{"formula": "BaTlAs", "sg": "P3m1", "xc": "DFT (PBEsol)", "volume per atom [A^3/atom]": 32}
{"formula": "Heusler InMgNi2", "sg": "No. 225", "xc": "DFT (PBEsol)", "volume per atom [A^3/atom]": 14}
{"formula": "ScIn2N3", "sg": "P-3m1", "xc": "MACE-MPA-0 (machine-learned potential)", "volume per atom [A^3/atom]": 13}
{"formula": "tetragonal AgAl3Co2", "sg": "No. 123", "xc": "mBEEF", "volume per atom [A^3/atom]": 13}
{"formula": "tetragonal Cd3Mg2S2Te3", "sg": "No. 119", "xc": "SevenNet-0 (machine-learned potential)", "volume per atom [A^3/atom]": 31}
{"formula": "tetragonal IrLaP2Ru", "sg": "No. 119", "xc": "DFT (PBEsol)", "volume per atom [A^3/atom]": 17}
{"formula": "Ge2Si3C5", "sg": "Imm2", "xc": "r²SCAN+rVV10", "volume per atom [A^3/atom]": 12}
{"formula": "NbSi2C3", "sg": "Imm2", "xc": "r2SCAN meta-GGA", "volume per atom [A^3/atom]": 12}
{"formula": "monoclinic AsPSbY3", "sg": "No. 12", "xc": "DFT (PBEsol)", "volume per atom [A^3/atom]": 25}
{"formula": "monoclinic CoNiSi2", "sg": "No. 4", "xc": "PET-OMat-S (machine-learned potential)", "volume per atom [A^3/atom]": 11}
{"formula": "tetragonal CsIn9Rb2", "sg": "No. 119", "xc": "PET-MAD-S 1.6 (machine-learned potential)", "volume per atom [A^3/atom]": 35}
{"formula": "orthorhombic CaCd3O2S2", "sg": "No. 25", "xc": "DFT (PBEsol)", "volume per atom [A^3/atom]": 18}
{"formula": "monoclinic PbSe4Sn2Zn", "sg": "No. 10", "xc": "r2SCAN meta-GGA", "volume per atom [A^3/atom]": 26}
{"formula": "monoclinic AgCuS2SiTe2Zn", "sg": "No. 5", "xc": "r2SCAN meta-GGA", "volume per atom [A^3/atom]": 24}
{"formula": "RuNiGeSi", "sg": "P21", "xc": "PET-OMat-S (machine-learned potential)", "volume per atom [A^3/atom]": 13}
{"formula": "monoclinic Cd2Hg2STe3", "sg": "No. 8", "xc": "Stillinger-Weber (force field)", "volume per atom [A^3/atom]": 31}
{"formula": "Ga6Te2Se3S", "sg": "Cm", "xc": "r²SCAN+D3(BJ)", "volume per atom [A^3/atom]": 26}
{"formula": "trigonal Al3Ge2NbO14Sr3", "sg": "No. 150", "xc": "DFT-LDA", "volume per atom [A^3/atom]": 13}
{"formula": "ZrMnCu4", "sg": "F-43m", "xc": "PET-OMat-S (machine-learned potential)", "volume per atom [A^3/atom]": 14}
{"formula": "hexagonal AsCa", "sg": "No. 189", "expt.": "volume 26.39 Å³/atom (diffraction)", "xc": "DFT (PBEsol)", "volume per atom [A^3/atom]": 26}
{"formula": "tetragonal Mo8Ta", "sg": "No. 139", "xc": "r2SCAN meta-GGA", "volume per atom [A^3/atom]": 16}
{"formula": "cubic CoHfRuSc", "sg": "No. 216", "xc": "r2SCAN meta-GGA", "volume per atom [A^3/atom]": 16}
{"formula": "rhombohedral AlCo3Y2", "sg": "No. 166", "xc": "SCAN+rVV10", "volume per atom [A^3/atom]": 15}
{"formula": "Ta2Pt", "sg": "I4/mmm", "xc": "PET-OMAD-S (machine-learned potential)", "volume per atom [A^3/atom]": 17}
{"formula": "triclinic C6MoTa3Ti4", "sg": "No. 1", "xc": "HSE06 hybrid DFT", "volume per atom [A^3/atom]": 12}
{"formula": "tetragonal Bi3Pd4", "sg": "No. 139", "xc": "MACE-MPA-0 (machine-learned potential)", "volume per atom [A^3/atom]": 21}
{"formula": "hexagonal BaGa3Hg2", "sg": "No. 191", "xc": "r2SCAN meta-GGA", "volume per atom [A^3/atom]": 24}
{"formula": "pyrochlore Cd2O7Ta2", "expt.": "volume 12.71 Å³/atom (diffraction)", "xc": "HSE06 hybrid DFT", "volume per atom [A^3/atom]": 13}
{"formula": "Ti3AlO", "sg": "Cmcm", "xc": "SevenNet-0 (machine-learned potential)", "volume per atom [A^3/atom]": 14}
{"formula": "orthorhombic Mo2TaTi", "sg": "No. 63", "xc": "PET-OMAD-S (machine-learned potential)", "volume per atom [A^3/atom]": 16}
{"formula": "monoclinic Al4Pt2Rh", "sg": "No. 12", "xc": "r²SCAN+SOC", "volume per atom [A^3/atom]": 15}
{"formula": "tetragonal Mn2Pd3", "sg": "No. 139", "xc": "r2SCAN meta-GGA", "remark": "not the ground state", "volume per atom [A^3/atom]": 15}